Calculated properties

Calculations on tetragonal beryllium uranium nitride BeUN2 (space group P4/mmm) with r²SCAN yield a max. atomic moment of 0.82 Bohr magnetons, a μ_0M_s of 0.00 T, an absolute spin polarisation at the Fermi level of 0.0 % and a ferromagnetic stabilization energy relative to the lowest competing magnetic order of -11.4 meV per magnetic atom.
Measurements on PbSbO2I (alloy, I4/mmm) find a band gap of 2.48 eV (UV/Vis diffuse reflectance). With HSE, we obtain for PbSbO2I (space group C2/m) a calculated band gap of 2.35 eV.
Experiment gives Rb2CrCl4 (I4/mmm) a volume of 29.78 Å³/atom (diffraction). Calculations on tetragonal rubidium chromium chloride Rb2CrCl4 (space group I4/mmm) with r2SCAN+rVV10 yield an atomic volume of 32.0 Å³/atom.
Calculations on cubic gadolinium gallium fluoride GdGaF6 (space group Fm-3m) with r²SCAN yield a total magnetic moment per atom of 0.88 Bohr magnetons per atom.
With r2SCAN+rVV10, we obtain for Eu3Be3Si2As (space group P-6m2) a formation enthalpy of -0.64 eV per atom.
With r2SCAN+rVV10, we obtain for triclinic copper manganese fluoride CuMnF4 (space group P-1) a density of 4.49 g/cm^3, a formation energy with respect to competing phases of 2 meV/atom and a cohesion energy of 4.24 eV per atom.
With a fit to the RPA's screening (on r2SCAN's bands), we obtain for Ruddlesden–Popper Cs2SnI2Cl2 an inverse screening length of 1.10 Å⁻¹.
With r2SCAN+DMFT on the frontier bands at 600 K, paramagnetic, we obtain for Sr2NiNbO6 (space group P4/m) (bands: r2scan, kelvin: 600) a band gap in the paramagnetic state (frontier-band DMFT) of 0.0 eV, a long-lived local moment along one axis from paramagnetic DMFT on the frontier bands of 0.7 Bohr magnetons and an instantaneous local magnetic moment along one axis from DMFT on the frontier bands of 1.02 Bohr magnetons.